Formula, Space group, System, experiment, Method, Result
Bi3Se4, "R-3m, #166", -, volume 29.67 Å³/atom (diffraction), rev-vdW-DF2, volume 29.1 Å³ per atom
Zr6Ni2N, "C2/m, #12", -, -, DFT-PBEsol, bulk modulus 133 GPa
TaFe2B2, "I4/mmm, #139", (110)-oriented surface, -, DFT-r2SCAN, surface energy 2.95 J/m²
ordered Nb3In0.25Al0.75, "Pmmm, #47", -, -, DFT-r2SCAN, density 7.67 g/cm³; energy above competing phases 33 meV/atom; cohesive energy 5.81 eV/atom; states at Fermi level 1.30 per eV per atom
Li2ZnGeTe4, "I-4, #82", -, -, HSE06+D3, computed band gap 1.66 eV
LiSr2Zn, Amm2, compare: mixture, -, RPBE, volume in RPBE 36.52 Å³ per atom; formation energy in RPBE -0.101 eV per atom
La2MgRhO6, P21/c, -, -, DFT-r2SCAN, density 6.76 g/cm³; energy above competing phases -34 meV/atom; cohesive energy 6.00 eV/atom
La4GeSe3, "I4/mmm, #139", (001)-oriented surface, -, DFT-PBEsol, surface energy 0.64 J/m²